* VAg$_4$TlO$_4$ (space group F$\bar{4}$3m, #216): r2SCAN+rVV10 net magnetic moment 0.00 μB/atom
* Tl$_2$C$_{15}$F$_2$ (space group P1, #1): r2SCAN+rVV10 net magnetic moment 0.00 μB/atom
* Fe$_3$AgO$_6$ (space group R3, #146): r2SCAN density 5.95 g/cm³, energy above competing phases 100 meV/atom, cohesive energy 4.60 eV/atom
* Sn$_3$La$_5$Br (space group P6$_3$/mcm, #193): PBE density 6.55 g/cm³, energy above competing phases -55 meV/atom, cohesive energy 4.54 eV/atom, states at Fermi level 0.82 per eV per atom
* OsAsPo (space group P2$_1$/c, #14): r2SCAN volume 21.4 Å³/atom
* Ni$_4$Ge$_4$S$_{11}$ (space group I$\bar{4}$m2, #119): the learned potential PET-OMATPES, at its own relaxed structure and not DFT's volume in a learned potential, at its own relaxed structure 20.37 Å³ per atom, formation energy in a learned potential, at its own relaxed structures -0.321 eV per atom, energy above rivals in a learned potential, at its own relaxed structures 105 meV per atom
* VMgNaO$_4$ (space group Pc, #7): r2SCAN net magnetic moment 0.00 μB/atom
* Rh$_4$Mg$_5$Gd (space group P4/m, #83): r2SCAN volume 16.9 Å³/atom
* ScAl(SH)2S2 (space group P1): derived from G0W0 with the Bethe-Salpeter equation (from r2SCAN) calculated mismatch between the optical gap and 4.4 eV 0.76 eV
* BeCoTi$_2$ (space group Fm$\bar{3}$m, #225): PBE calculated band gap 0.00 eV
* AgCsSe (space group P4/nmm, #129): HSEsol formation energy -0.77 eV/atom
* KMgTlSb2 (space group I-4m2): HSEsol formation energy -0.33 eV/atom
* Cs$_2$Pt (cesium platinide) (space group P6$_3$/mmc, #194): r2SCAN calculated least direct gap 2.08 eV
* Ca$_3$WO$_6$ (tricalcium tungstate) (space group P2$_1$/c, #14): PBE volume 13.2 Å³/atom; vs observed: volume 12.91 Å³/atom (diffraction)
* CrOHS (space group I4$_1$md, #109): PBE net magnetic moment 0.00 μB/atom
* Mn$_3$ZnO$_4$ (space group P$\bar{4}$3m, #215): r2SCAN+U formation energy -1.89 eV/atom
* alpha-bismuth triborate (space group C2, #5): r2SCAN formation energy -2.24 eV/atom
* Pb$_2$Au (space group I4/mcm, #140): PBE density 12.54 g/cm³, energy above competing phases -16 meV/atom, cohesive energy 3.07 eV/atom, states at Fermi level 0.36 per eV per atom
* LiCaTaS4 (space group I-4): r2SCANh calculated least direct gap 2.51 eV, density 3.58 g/cm³, energy above competing phases 91 meV/atom
* Ba4PtBi2 (space group I-42d): PBE formation energy -0.86 eV/atom
* TiMn2 (space group R-3m): a learned potential, harmonic, on a structure that the potential relaxed and DFT didn't lowest optical phonon at Γ (negative if imaginary) by a learned potential 183 cm⁻¹, highest phonon at Γ without the LO shift by a learned potential 387 cm⁻¹, lowest phonon among the waves that double the cell (negative if imaginary) by a learned potential 131 cm⁻¹, most imaginary phonon (negative, or 0 if there is none) by a learned potential 0 cm⁻¹, top of the phonon spectrum by a learned potential 387 cm⁻¹, mean phonon frequency by a learned potential 212 cm⁻¹
* Fe$_9$Ti$_7$Si$_2$ (space group R$\bar{3}$m, #166): PBE formation energy -0.46 eV/atom
* anti-Th3P4-type Nd$_4$Sb$_3$: r2SCAN+rVV10 (remark: 4f moments left out) net magnetic moment 0.00 μB/atom
* BiY$_3$S$_6$ (space group P2$_1$/m, #11): HSE06 calculated least direct gap 2.83 eV
* half-Heusler NiTiSb, double counting: fixed, kelvin: 600: PBEsol+DMFT at 600 K with a fixed double counting magnetic ions' share of the states at the poorer edge of the gap by DMFT, taken as 0 if there is no gap or a wide band sets it 0.0 %
* Al$_2$Ga$_2$IrRe (space group F222, #22): HSE06 calculated least direct gap 2.09 eV
* Bi$_2$Ba$_2$O$_2$S$_3$ (space group C2/m, #12): r2SCAN+rVV10 density 6.20 g/cm³, energy above competing phases -2 meV/atom, cohesive energy 4.48 eV/atom
* BeIrLu (space group P$\bar{6}$m2, #187): r2SCAN net magnetic moment 0.00 μB/atom
* CaRh2 (space group Fd-3m): r2SCAN formation energy -0.44 eV/atom
* Pd$_6$GdKO$_8$ (space group Pm$\bar{3}$, #200): r2SCAN formation energy -1.24 eV/atom
* Ga$_6$Te$_7$I$_4$ (space group Imm2, #44): HSE06 calculated least direct gap 1.29 eV
* ScB$_2$C (space group Cmmm, #65): r2SCAN density 3.49 g/cm³, energy above competing phases 87 meV/atom, cohesive energy 6.60 eV/atom, states at Fermi level 0.26 per eV per atom